formula	space group	system	method	remark	volume [Å³/atom]	experiment
Sn<sub>4</sub>Si<sub>3</sub>Ge	P3m1	under biaxial strain of -0.75% in the (0001) plane	GFN1-xTB (tight binding)	-	27	-
In<sub>3</sub>GaP<sub>3</sub>As	P3m1	-	GFN1-xTB (tight binding)	-	26	-
NiCrSb<sub>2</sub>	P6<sub>3</sub>/mmc	-	GGA-PBEsol	not the ground state	18	-
Au<sub>5</sub>Al<sub>2</sub>	I4/mmm	under 2.5 GPa pressure	HSE	doubtful: it relaxed to a cell whose proportions differ from the given one's by over 8%	16	-
CS2	P-3m1	-	rev-vdW-DF2	-	14	-
MgHfNi4	F-43m	-	BEEF-vdW	-	14	-
BaCo<sub>6</sub>As<sub>2</sub>	P4/mmm	-	PET-OMat-S (machine-learned potential)	-	16	-
LiAu2F4	Fd-3m	-	SevenNet-l3i5 (machine-learned potential)	-	16	-
RbIBr<sub>2</sub>	R-3m	+2.4% strain applied along the [0001] axis	LDA	-	49	-
Na<sub>5</sub>Co<sub>2</sub>S<sub>4</sub>Br	I4mm	-	GGA-PBEsol	-	20	-
LuMn2Ge2	I4/mmm	-	GGA-PBEsol	-	16	-
CoPt<sub>2</sub>Ni<sub>5</sub>	I4/mmm	+0.75% strain applied along the [001] axis	EAM (force field)	-	12	-
Au<sub>2</sub>CdGeTe<sub>4</sub>	Pmm2	-	r²SCAN	-	32	-
Ag<sub>2</sub>HgGeSOTe<sub>2</sub>	P1	under biaxial strain of -1% in the (001) plane	optPBE-vdW	-	25	-
B2 VRu	Pm-3m	-1.2% strain applied along the [111] axis	mBEEF	-	13	unstrained VRu (Pm-3m): volume = 13.37 Å³/atom (diffraction)
L10 PtFe	P4/mmm	-	GGA-PBEsol	not the ground state	13	volume = 13.70 Å³/atom (diffraction)
CaIn2Sb	P4/mmm	-	r²SCAN+SOC	-	27	-
Pu2Rh2In	P4/mbm	+0.8% uniaxial strain along [100]	PET-OMat-S (machine-learned potential)	-	21	-
CoNiAl<sub>5</sub>	R3m	-	PET-OMat-S (machine-learned potential)	-	14	-
Ta<sub>2</sub>O<sub>5</sub>	C2/m	under biaxial strain of -1.5% in the (010) plane	GGA-PBEsol	-	18	unstrained Ta2O5 (Pmmm): volume = 12.73 Å³/atom (diffraction)
NbMn<sub>2</sub>Ga	Fm-3m	spins antiparallel between neighbouring (001) planes	HSE	doubtful	16	-
TiMo<sub>4</sub>	I4/m	-	r²SCAN	-	16	-
Sc<sub>4</sub>RhCu<sub>2</sub>Sn	R-3m	-	r²SCAN	-	18	-
Co<sub>2</sub>Cu<sub>4</sub>Al	R3m	-	GGA-PBEsol	-	11	-